First-principles data

MACE-MPA-0 (machine-learned potential) predicts that In6S7 (space group P21/m) (-0.75% biaxial strain in the (001) plane) has a cell volume per atom of 23.9 Å³/atom. In the lab, unstrained In6S7 (P21/m) shows a volume of 22.86 Å³/atom (diffraction).

DFT (r2SCAN) gives monoclinic CuMg8Pd2Pt4Zn (space group P2/m, monoclinic) an average distance from the Cu site to its 14 nearest neighbors of 2.899 Å.